Within PET-MAD-S 1.6 (machine-learned potential), CdZnSSe (space group Pmm2) (at 1.5 GPa) is found to have a cell volume per atom of 23.4 A^3/atom.
Y₂Al₃BN₆ (space group No. 156) was studied in PBE, where its calculated density equals 3.974 g/cm^3, its mean nearest-neighbour (NN) spacing equals 1.869 angstrom, its length of lattice vector a equals 3.279 angstrom, its c-axis lattice parameter equals 15.87 angstrom and its ⟨d_NN⟩ (Y site, 4-fold coordination) equals 2.174 angstrom.
TaMoPt₂ (space group No. 25) was studied in PBEsol, where its cell volume per atom equals 15.4 A^3/atom.
When K2SiF6 (Fm-3m) is measured, the optical gap is 9.6 eV (powder, 7.3 K, exciton peak in synchrotron VUV luminescence excitation spectrum). Within HSE06@PBE, hieratite (potassium fluorosilicate) is found to have a computed minimum vertical band gap of 9.935 eV.
BaCd₂Sb₂ (space group No. 164) was studied in WC (remark: doubtful), where its average DOS within approximately ±0.2 eV of the Fermi level equals 0.035 states/eV per atom.
A sheet of ordered PbS₀.₅Se₀.₅ (+2% uniaxial strain in its plane, at right angles to a shortest lattice vector, other dimensions held) was studied in PBE, where its computed electronic band gap equals 1.47 eV.
La₂MoFeGe₂ (space group No. 115) (on the lattice of La2MoFeSi2) was studied in PBE, where its average DOS within approximately ±0.2 eV of the Fermi level equals 1.009 states/eV per atom, its degree of spin polarisation around E_F equals -22.56 % and its largest on-site spin moment equals 2.301 Bohr magnetons.
Within LDA, GeSi₁₁ (space group No. 25) (+3% uniaxial strain along [010], other dimensions held) (remark: doubtful: the gap is so narrow that the bands may be inverted) is found to have an electron effective mass of 0.29 m_e.
LaAgTa₂O₇ (space group No. 119) (-1% uniaxial strain along [110]) was studied in PBEsol, where its cell volume per atom equals 14.5 A^3/atom.
Within PBEsol, niobium monocarbide (space group No. 194) (on the lattice of NbN) is found to have an average DOS within approximately ±0.2 eV of the Fermi level of 0.528 states/eV per atom.
A sheet of Cr₃CoS₄Br₄ (-1.2% uniaxial strain along a shortest lattice vector) was studied in PBE+U, where its largest on-site spin moment equals 3.100 Bohr magnetons.
Within PET-OMat-S (machine-learned potential), BaTiInSi2 (space group Cmmm) is found to have a cell volume per atom of 23.6 A^3/atom.
strontium nitride fluoride (space group No. 166) was studied in PBE, where its ε_s equals 25.4.
Li₂SrSnS₄ (space group No. 121) was studied in r2SCAN, where its lowest zone-centre optic mode frequency (negative when imaginary) equals 100.2 cm^-1, its average high-frequency dielectric constant equals 4.654, its mean long-wavelength refractive index equals 2.157 and its refractive index difference n_e − n_o equals -0.027.
Within r2SCAN, Ga₂AlP₃ (space group No. 119) is found to have a single-crystal elastic constant C13 of 62.79 GPa, a single-crystal elastic constant C33 of 140.3 GPa, a single-crystal elastic constant C44 of 70.36 GPa, a Poisson's ratio (Voigt–Reuss–Hill average) of 0.241, an empirical Vickers hardness estimate of 8.383 GPa and a longitudinal sound speed in the polycrystalline material of 6.795 km/s.
Within PBE, Ge3SiO8 (space group P2) (-0.5% biaxial strain in the (001) plane) is found to have a cell volume per atom of 9.1 A^3/atom.